- RbPb2I5 in I4/mcm, at 4 GPa: PBEsol calculated E_g (direct) 1.701 eV
- ordered Cd0.375Mg0.625S in No. 156: PET-MAD-S 1.6 (machine-learned potential) bulk modulus B_0 59 GPa
- Co5NiPd in No. 8, -2% biaxial strain in the (001) plane: PBE (remark: doubtful) ΔE vs. the undeformed cell 8.672 meV per atom
- CaCdPd5Zn5 in P3m1: PBEsol average volume per atom 17.0 Å³/atom
- LiPbSi in P63/mmc: MACE-MPA-0 (machine-learned potential) average volume per atom 21.7 Å³/atom
- berlinite (AlO4P), at 5 GPa: PBEsol volume change -11.98 %
- BaTe3 in No. 113: r²SCAN calculated E_g (direct) 1.164 eV
- K2ClBr in R-3m: r2SCAN+D3(BJ) (remark: doubtful) harmonic mean of the directional hole effective masses 1.754 m_e
- AlN, -0.8% biaxial strain in the (0001) plane: PBEsol+D3(BJ) average volume per atom 10.2 Å³/atom [experimental value: unstrained AlN (P63mc): volume = 10.43 Å³/atom (diffraction)]
- Ga4TeSeS2 in P3m1, +0.5% biaxial strain in the (0001) plane: rVV10 (remark: without LO-TO splitting) highest-frequency Γ mode without LO–TO splitting 299 cm^-1
- Ag3Co3Sn2 in No. 25, +2% biaxial strain in the (100) plane: PBE (remark: doubtful: the k-mesh, or the interpolation on it, may be too coarse) net magnetic moment μ 0.59 Bohr magnetons per atom
- BiGeSbTe4 in No. 160: rev-vdW-DF2 (remark: doubtful: it includes the strain energy of another functional's geometry) enthalpy of formation -0.05 eV/atom
- monoclinic HNaO, -1% biaxial strain in the (001) plane: PBEsol (remark: without LO-TO splitting) highest-frequency Γ mode without LO–TO splitting 3674 cm^-1
- BiKO2 in No. 166: PBE electron effective mass m* 0.35 m_e
- chalcopyrite CuGaTe2 in I-42d: revPBE+D3(BJ) calculated E_g (direct) 0.460 eV [experimental value: band gap = 1.24 eV (300 K, p-type)]
- BaHfZn2 in No. 123, +2% uniaxial strain along [110]: PBEsol ⟨ε_⊥⟩ -0.324 %